Simulation summary

With rev-vdW-DF2, we obtain for 1T-titanium diselenide (+1% biaxial strain in the (0001) plane) a mean Fermi velocity ⟨vF⟩ of 3.515 10⁵ m/s, an elastic strain energy of 1.495 meV atom⁻¹ and an average in-plane stress (σxx + σyy)/2 (tensile > 0) of 1.328 GPa.
With GGA-PBE, we obtain for corundum-type indium sesquioxide (#167) (+0.5% biaxial strain in the (10-10) plane) an effective mass of electrons of 0.14 m₀. Experimentally, unstrained In2O3 (Ia-3) has an electron mass of 0.3 m_e (crystalline).
Calculations on 15R-silicon carbide (-1% biaxial strain in the (0001) plane) with GGA-PBEsol yield a volume per atom of 10.2 Å^3/atom. Measurements on unstrained SiC (P3m1) find a volume of 10.35 Å³/atom (diffraction).
With HSE06@PBE, we obtain for Y3CF5 (#189) (at 4 GPa) a computed Eg (direct) of 2.087 eV.
Calculations on Co4GeSi3 (R3) with GGA-PBE yield a volume per atom of 11.3 Å^3/atom.
Calculations on Al3V3As8 (P-6) with GGA-PBEsol yield a near-Fermi-level density of states (DOS, window half-width ≈ 0.4 eV) of 0.522 states/eV per atom.
Calculations on NbWS4 (#187) (+1.6% biaxial strain in the (0001) plane) with r²SCAN yield a near-Fermi-level density of states (DOS, window half-width ≈ 0.2 eV) of 0.443 states/eV per atom.
Calculations on ordered Mg0.5Zn0.5Se (#156) (-0.8% biaxial strain in the (0001) plane) with GGA-PBEsol yield an elastic strain energy of 1.209 meV atom⁻¹.
Calculations on Ti2SnMoS8 (#12) with GGA-PBEsol yield a near-Fermi-level density of states (DOS, window half-width ≈ 0.4 eV) of 0.407 states/eV per atom.
Calculations on 2H-SnS2 (P-3m1) (+4.5% shear strain between [11-20] and [1-100]) with GGA-PBEsol yield a computed Eg (direct) of 1.570 eV. Measurements on unstrained SnS2 (P-3m1) find a smallest direct gap of 2.88 eV (optical measurement).
With LDA+U, we obtain for beta-manganese dioxide (-1.5% biaxial strain in the (001) plane) a highest spin moment of any atom of 2.464 Bohr magnetons. Experimentally, unstrained MnO2 (rutile, P42/mnm) has an ordered moment of 2.34 μB (for Mn, neutron scattering).
Calculations on In5Ga2P4As3 (#160) (+1% biaxial strain in the (11-20) plane) with GGA-PBE yield a c of 72.92 angstrom, a crystal density of 4.750 g/cm^3, an average nearest-neighbor distance of 2.557 angstrom, a shortest Ga–neighbor distance in the first coordination shell of 2.499 angstrom, a largest Ga–ligand distance in the first coordination shell of 2.545 angstrom and an ε⊥ (normal to the (11-20) plane) of -0.663 %.
With r²SCAN, we obtain for CuWS4 (P-1) a formation energy per atom of -0.35 eV atom⁻¹.
With GGA-PBE, we obtain for GeHf2O6 (#5) (+1.2% biaxial strain in the (100) plane) an elastic strain energy of 0.243 meV atom⁻¹ and an average in-plane stress (σxx + σyy)/2 (tensile > 0) of 0.573 GPa.
With PET-OMat-S (machine-learned potential), we obtain for chalcopyrite silver gallium diselenide a volume per atom of 25.8 Å^3/atom. In experiments on AgGaSe2 (I-42d), the volume is 24.26 Å³/atom (diffraction).
With GGA-PBE, we obtain for rubidium hexafluoroarsenate (#148) (at 3 GPa) a lattice parameter along the a axis of 5.333 angstrom, a crystal density of 3.794 g/cm^3, an average nearest-neighbor distance of 1.924 angstrom, a shortest F–neighbor distance in the first coordination shell of 1.769 angstrom, a largest F–ligand distance in the first coordination shell of 1.769 angstrom and a relative change in volume ΔV/V0 of -16.59 %.
Calculations on Ga5AlN6 (#156) (+0.5% uniaxial strain along [11-20]) with GFN1-xTB (tight binding) yield a volume per atom of 12.9 Å^3/atom.
Calculations on rock-salt VC (Fm-3m) (-1% biaxial strain in the (001) plane) with PET-OMat-S (machine-learned potential) yield an elastic strain energy of 3.758 meV atom⁻¹ and an average in-plane stress (σxx + σyy)/2 (tensile > 0) of -6.741 GPa.
With GGA-PBEsol, we obtain for CrTiCN (#123) (remark: not the ground state) a computed band gap Eg of 0.00 eV.
Calculations on SiSSe (#156) (on the lattice of GeSSe) with PBE+D3(BJ) yield a C13 of 5.15 GPa, a C33 of 25.12 GPa, a C44 of 13.34 GPa and a Poisson's ratio νH in the Hill approximation of 0.168.
Calculations on CoZnO2 (P3m1) (+1.5% biaxial strain in the (0001) plane) with LDA+U (remark: not the ground state) yield a highest spin moment of any atom of 2.731 Bohr magnetons.
With DFT-LDA, we obtain for BaGeCO (#156) a volume per atom of 16.8 Å^3/atom.
With DFT-LDA, we obtain for FePO4 (Cmcm) (no spin) a volume per atom of 9.1 Å^3/atom. When FePO4 (P3121) is measured, the volume is 13.66 Å³/atom (293 K, diffraction).
Calculations on body-centered cubic ruthenium metal with PET-OMAD-S (machine-learned potential) yield an energy relative to hcp of 650.8 meV atom⁻¹.
With GGA-PBE, we obtain for Na2TaNbO6 (#146) (-2% biaxial strain in the (0001) plane) a volume per atom of 12.9 Å^3/atom.
Calculations on Ti2Nb3N5 (R-3m) (at 20 GPa) with PET-OMat-S (machine-learned potential) yield a volume per atom of 9.8 Å^3/atom.
With GFN1-xTB (tight binding), we obtain for ordered Sn0.875Ge0.125 (#215) (-0.75% biaxial strain in the (110) plane) a volume per atom of 32.4 Å^3/atom.
Calculations on Cd4SnSiO8 (F-43m) with MACE-MPA-0 (machine-learned potential) yield a lowest optical phonon frequency at Γ (imaginary shown as negative) of 49.27 cm⁻¹.
Calculations on PdNi3Si8 (P4/mmm) with MACE-MPA-0 (machine-learned potential) yield a formation energy per atom of -0.30 eV atom⁻¹.
Calculations on BiInSe2Te (#160) with PET-MAD-S 1.6+D3(BJ) (machine-learned potential) yield a C11 of 46.52 GPa, a C12 of 57.74 GPa, a C13 of 20.41 GPa, a C33 of 41.91 GPa and a C44 of 2.03 GPa.
With GGA-PBE, we obtain for Zr2Sn2S7Se (#156) an effective mass of electrons of 0.60 m₀.
With GGA-PBEsol, we obtain for SnSi5Ge6 (#5) (-2% biaxial strain in the (010) plane) (remark: without LO-TO splitting) a highest-frequency Γ mode without LO–TO splitting of 412 cm⁻¹.